DFT results

revPBE predicts that H-phase Ti2AlN has a bulk modulus of 150 GPa. As measured, Ti2AlN (P63/mmc) has a bulk modulus of 169 GPa (powder, synchrotron X-ray diffraction in a diamond anvil cell to about 50 GPa).

AM05 gives L12 ScAl3 (Pm-3m) a bulk modulus of 94 GPa. As measured, ScAl3 (Pm-3m) has a bulk modulus of 91.5 GPa (L12 ordered cubic, 298 K).

revTPSS predicts that SmScO3 (Pnma) has a bulk modulus of 171 GPa.

HSE06+D3 predicts that wurtzite GaN (P63mc) has a bulk modulus of 209 GPa. Measurements on it find a bulk modulus of 188 GPa (hexagonal).

HSE06+D3 gives spinel CdCr2Se4 (Fd-3m) (remark: D3 may have made this false) a bulk modulus of 83 GPa. In the lab, CdCr2Se4 (Fd-3m) shows a bulk modulus of 81 GPa (powder, 300 K, synchrotron XRD in helium).

PBE predicts that Tl3AsSe3 (R3m) has a bulk modulus of 12 GPa.

BLYP predicts that CaIrO3 (calcium iridium oxide) (Cmcm) has a bulk modulus of 147 GPa. Experiment gives it a bulk modulus of 180.2 GPa (powder, in situ x-ray diffraction under pressure).

B3LYP gives alpha-WB (I41/amd) a bulk modulus of 343 GPa. As measured, WB (I41/amd) has a bulk modulus of 381 GPa (powder, radial X-ray diffraction in a diamond anvil cell to 36 GPa).